First-principles data

Q: What does rev-vdW-DF2 give for ordered Bi2S0.5Se0.5Te2 [R3m] (+1% uniaxial strain along [11-20])?
A: The volume per atom is 32 Å³/atom.

Task: estimate the r²SCAN+rVV10 result for PbWS2Se2 [P-3m1].
Answer: N(E) within ~0.2 eV of E_F 0.356 states/eV per atom

Task: estimate the rev-vdW-DF2 result for a sheet of SnZrTeS3 (remark: doubtful).
Answer: work function Φ 5.9 eV

Task: estimate the MS2 result for PtGe [P63/mmc].
Answer: volume per atom 17 Å³/atom
Measurements on PtGe (Pnma) find a volume of 16.14 Å³/atom (diffraction).

Task: estimate the r2SCAN result for HfCo2Si2 [I4/mmm].
Answer: volume per atom 13 Å³/atom

Q: What does OFR2 give for MoO2 [Fm-3m] (remark: doubtful: it includes the strain energy of another functional's geometry)?
A: The energy difference ΔE with respect to the Pa-3 phase is -51.85 meV/atom.

Task: estimate the HSE06 result for LiGaC4N4 [P-43m].
Answer: volume per atom 21 Å³/atom

Task: estimate the r²SCAN+rVV10 result for Mo2SSe3 [Pmn21].
Answer: density ρ 6.192 g/cm³, mean nearest-neighbor separation 2.480 Å, lattice parameter a 3.261 Å, cell length b 5.918 Å, length of lattice vector c 12.81 Å and average distance from the Mo site to its 6 nearest neighbors 2.535 Å